{"compound": "ZrTiGe", "space_group": "I4/mmm, #139", "method": "TPSS", "mean atomic volume [Å³ per atom]": 17.7}
{"compound": "Sc₂Br₄ICl", "space_group": "Cm, #8", "method": "LDA", "remark": "doubtful: it includes the strain energy of another functional's geometry", "E_form [eV per atom]": -2.03}
{"compound": "CsNCO", "space_group": "R3m", "method": "vdW-DF2", "mean atomic volume [Å³ per atom]": 27.6}
{"compound": "MnSn2", "space_group": "I4/mcm", "measured": "volume = 19.94 Å³/atom (157 K, diffraction)", "method": "PET-OMat-S (machine-learned potential)", "mean atomic volume [Å³ per atom]": 19.4}
{"compound": "Hf₆NiGe₂", "space_group": "P-62m, #189", "system": "[0001] axis strained uniaxially by +1%", "method": "MS-PBEl", "density of states within about 0.2 eV of the Fermi energy [states/eV per atom]": 0.910, "strain-induced change in total energy [meV/atom]": 0.808, "uniaxial normal stress (compression negative) [GPa]": 1.086}
{"compound": "B2 ScZn", "measured": "formation enthalpy = -83 kJ/mol (298 K, high-temperature direct synthesis calorimetry)", "method": "RPA@r2SCAN", "E_form [eV per atom]": -0.38}
{"compound": "Li₃Ag₂AuAt₆", "space_group": "P31m, #157", "method": "r²SCAN", "cell parameter a [Å]": 8.233, "cell length c [Å]": 7.629, "crystallographic density D_x [g/cm^3]": 6.280, "mean NN distance [Å]": 2.882}
{"compound": "LiScAgGa", "space_group": "I-4m2, #119", "method": "r2SCAN-L", "mean atomic volume [Å³ per atom]": 16.6}
{"compound": "Zr₂AgAuZn₂", "space_group": "Amm2, #38", "method": "r2SCAN+SOC", "theoretical E_g [eV]": 0.00}
{"compound": "Ti₂Cu₂C", "space_group": "R-3m, #166", "method": "PBEsol", "mean atomic volume [Å³ per atom]": 12.6}
{"compound": "Rb₂PdF₃I", "space_group": "Amm2, #38", "method": "r²SCAN", "remark": "doubtful", "ε_∞ (isotropic average)": 3.048, "static refractive index n(0) averaged over directions": 1.746}
{"compound": "Mg2LiTlSe4", "space_group": "Cm", "method": "MACE-MPA-0 (machine-learned potential)", "lowest Γ-point phonon frequency excluding acoustic modes (imaginary reported as negative) [cm-1]": 39.92}
{"compound": "LiCuAl₂Se₄", "space_group": "I-4, #82", "method": "HSE06", "theoretical E_g [eV]": 3.00}
{"compound": "platinum diselenide (PtSe₂)", "space_group": "Fd-3m, #227", "measured": "PtSe2 (P-3m1): volume = 20.18 Å³/atom (diffraction)", "method": "PBEsol", "mean atomic volume [Å³ per atom]": 23.6}
{"compound": "Al₃BN₂As₂", "space_group": "P3m1, #156", "method": "rMS-RPBEl", "theoretical E_g [eV]": 0.00}
{"compound": "SrHfO3", "space_group": "Cmcm", "measured": "SrHfO3 (monoclinic): formation enthalpy = -1827 kJ/mol", "method": "HSE06", "E_form [eV per atom]": -3.35}
{"compound": "HfTaZrSi₆", "space_group": "P2, #3", "system": "in the unit cell of HfTaVSi₆", "method": "r²SCAN", "density of states within about 0.2 eV of the Fermi energy [states/eV per atom]": 0.234}
{"compound": "Ba₂ScSbO₆", "space_group": "Fm-3m, #225", "system": "+2.25% biaxial strain parallel to (001), zero out-of-plane strain", "method": "N12", "lowest Γ-point phonon frequency excluding acoustic modes (imaginary reported as negative) [cm-1]": 100.3, "ε_∞ (isotropic average)": 4.432, "static refractive index n(0) averaged over directions": 2.105, "birefringence (n_e − n_o)": 0.006}
{"compound": "In₄Sb₃P", "space_group": "Cm, #8", "system": "in the unit cell of In₄As₃P", "method": "r²SCAN", "remark": "without LO-TO splitting", "ω_max(Γ) [cm-1]": 360}
{"compound": "MgScCu₂", "space_group": "Fm-3m, #225", "method": "HSE06", "mean atomic volume [Å³ per atom]": 16.5}
{"compound": "BaPdAgCd", "space_group": "R3m, #160", "system": "in the unit cell of BaPdAgIn", "method": "r²SCAN", "bulk resistivity at room temperature [μΩ·cm]": 19.2}
{"compound": "AlInGa₂O₆", "space_group": "Cm, #8", "method": "LDA", "m_e* [m_0]": 0.25}
{"compound": "stannite-type Cu₂HgGeS₄", "system": "[001]–[110] shear strain: +3.38%", "method": "r²SCAN", "remark": "without LO-TO splitting", "ω_max(Γ) [cm-1]": 374}
{"compound": "Zn₂InNO₂", "space_group": "Cmc2₁, #36", "method": "PET-OMat-S (machine-learned potential)", "lowest Γ-point phonon frequency excluding acoustic modes (imaginary reported as negative) [cm-1]": 88.77, "Tr(κ_L)/3 at 300 K [W/mK]": 20.94, "orientation-averaged phonon thermal conductivity at 300 K for isotopically pure material [W/mK]": 21.69}